CdC10N2H8I2 (Cmmm): calculated and measured properties

### Volume
| source | value | notes |
|---|---|---|
| lab | 14.05 Å³/atom | 150 K, diffraction |
| lab | 14.04 Å³/atom | 210 K, diffraction |
| r2SCAN+rVV10 | 13.81 Å³/atom | calculated |